{"formula": "Mg₄MnB₁₀", "sg": "P6/mmm, no. 191", "xc": "r2SCAN", "atomic volume [Å³ per atom]": 9.2}
{"formula": "MgBeTe₂", "sg": "I4̄2d, no. 122", "xc": "r2SCAN", "lattice thermal conductivity along the a axis at 300 K from the Boltzmann transport equation with r2SCAN [W/(m·K)]": 16.69, "phonon thermal conductivity along b at 300 K from r²SCAN Boltzmann transport calculations [W/(m·K)]": 16.69, "lattice thermal conductivity along the c axis at 300 K (BTE, r2SCAN) [W/(m·K)]": 14.56, "κ-weighted median phonon MFP (r2SCAN, BTE, 300 K) [nm]": 97.8, "Tr(κ_L)/3 of the isotopically pure material at 300 K (BTE, r2SCAN functional) [W/(m·K)]": 18.42, "Γ_4ph/Γ_total of heat-carrying phonons at 300 K (r2SCAN, BTE) [%]": 13.8}
{"formula": "Na₃B₃As₂O₉", "sg": "P2₁/c, no. 14", "xc": "r2SCANh", "computed smallest direct gap [eV]": 5.15, "computed energy gap including spin-orbit interaction [eV]": 5.11, "mass density [g/cm^3]": 3.18, "decomposition energy (negative if stable) [meV/atom]": 155}
{"formula": "Ni3In", "sg": "P63/mmc", "xc": "r2SCAN", "ΔH_f [eV/atom]": -0.06, "experiment": "formation enthalpy -46.93 kJ/mol (298.15 K, experimental value quoted from Schmid)"}
{"formula": "Sn₅Te₆", "sg": "R3̄m, no. 166", "xc": "r2SCAN", "shear modulus μ [GPa]": 10, "modulus of elasticity [GPa]": 28}
{"formula": "orthorhombic GeS", "sg": "Pnma", "xc": "AMSET without the carriers' screening of phonons (r2SCAN's bands fitted to HSE06's, with spin-orbit coupling)", "polar optical phonon (POP) fraction of intrinsic electron scattering at 300 K [%]": 85, "AMSET peak σS² along the most favourable axis divided by σS² along the least favourable axis at equal n-type doping and 300 K": 2.2, "maximum n-type power factor along the best axis at 300 K (AMSET) [μW/(cm K²)]": 34.5, "n-type electrical conductivity from AMSET at a carrier density of 10¹⁹ cm⁻³ and T = 300 K [S/cm]": 82, "μ_e (n = 10¹⁹ cm⁻³, 300 K, AMSET) [cm²/Vs]": 51}
{"formula": "CaZnSi", "sg": "P63/mmc", "xc": "r2SCAN", "ρ_ph(300 K) along the best-conducting direction (r2SCAN, SOC-corrected where applicable) [μΩ cm]": 68.09}
{"formula": "Th₄C₃", "sg": "R3̄m, no. 166", "xc": "r2SCAN+rVV10, harmonic", "min. cell-doubling phonon freq. (r2SCAN, imaginary as negative) [cm^-1]": -5, "ω_max(Γ) (r2SCAN, no LO-TO splitting) [cm^-1]": 447, "frequency of the lowest-lying optic mode at the Brillouin-zone centre (r²SCAN, imaginary taken as negative) [cm^-1]": 40, "maximum phonon wavenumber at the r2SCAN level [cm^-1]": 447}